First-principles data

Formula  Space group  Case  Method  Result  observed
cubic SrFeO3  -  -  r2SCAN  site magnetic moment (max.) 3.21 μB; magnetic polarization J 0.82 T; magnitude of the spin polarisation P at the Fermi energy 13 %; magnetic energy difference ΔE = E_other − EFM (lowest-energy other order) 7 meV per magnetic atom  ordered moment = 2.7 μB (cubic perovskite, for Fe, 77 K, stoichiometric, helical order), saturation moment per atom = 0.7 μB (in a saturating field, 4 K, pulsed-field magnetization along [111])
Li2HgSiO4  I-42m  -  HSE06  computed energy gap 2.74 eV  -
LaTa2Ir2 (103) surface  I4/mmm  -  r2SCAN  vacuum work function 3.56 eV  -
L12 ScAl3  -  -  PBEsol  compression modulus 92 GPa  bulk modulus = 99 GPa (L1_2, 298 K)
Sn2Si2O7  P-1  -  r2SCAN  mean atomic volume 12.6 Å³ per atom  -
Ti3CuN  Cmcm  -  r2SCAN  mean atomic volume 13.0 Å³ per atom  -
Mn15Ni16Ag  Fm-3m  -  r2SCAN  compression modulus 153 GPa  -
La2(CN2)3  C2/c  -  DD-RSH-CAM with spin-orbit coupling  computed energy gap 4.75 eV  -
Y2OS2  P21/c  -  r²SCAN+D4  net magnetization 0.00 μB per atom  -
Nb2CAs MAX phase (10-10) surface  P6_3/mmc  slab: large  BEEF-vdW, on RPBE's structures  adsorption energy ΔE_H calculated with the BEEF-vdW functional 0.16 eV  -
NaCl-type BaPo  -  -  HSE06  net magnetization 0.00 μB per atom  -
CaV3O6  P4_2/nmc  -  r2SCAN  formation energy from the elements -2.80 eV per atom  -
HfTiN2  R-3m  (10-14) surface  the study of adsorption in HSE06+D4 (starting from r²SCAN's structures)  hydrogen adsorption energy E_ads at the HSE06-D4 level -0.42 eV; sulfur adsorption energy E_ads at the HSE06-D4 level -1.81 eV; HSE06-D4 adsorption energy of H relative to that of S 1.39 eV  -
Ba(BF4)(PF6)  P-62m  -  r2SCAN  net magnetization 0.00 μB per atom  -
Nb4NiGa (211) surface  P4/mcc  -  r2SCAN  r2SCAN molecular adsorption energy of H2 -0.44 eV  -
BaY2O4  Pnma  -  HSE06  formation energy from the elements -3.41 eV per atom  -
MgZnO2  R-3m  (10-14) surface  r²SCAN+rVV10  ionization potential (IP) 5.34 eV  -
MgHfO3  R-3  -  DD-r²SCANH with spin-orbit coupling  Eg^dir − Eg (DD-r2SCANH) 0.04 eV  -
CaWO4  P2/c  -  r2SCAN  stabilization energy due to electron self-trapping 0.51 eV; electron polaron level depth (E_CBM − ε_pol) 1.29 eV; depth of the self-trapped electron level on W 1.29 eV  -
ordered InTe0.5S2.5  P1  -  r2SCAN  mean atomic volume 29.0 Å³ per atom  -
SrMg2O3  Immm  Ni_i center  r²SCAN, against HSE06's band edges  depth of the donor charge transition level from the CBM 2.48 eV; depth ΔE of the deepest defect level from the closer of Ec and Ev 2.48 eV  -
In2GeTe  I-42d  -  the study of doping limits (r²SCAN+rVV10, against HSE06's band edges)  n-type dopability limit below the conduction-band minimum (CBM) -0.404 eV; E_pin(p-type) − E_VBM 0.15 eV  -
CaLu2ZrN4  Cmmm  -  r2SCAN  compression modulus 182 GPa  -
CaZn2As2  P-3m1  -  HSE06 with spin-orbit coupling where it matters, averaged at 300 K, over all directions  direction-averaged hole mass from HSE06 0.34 m_0  -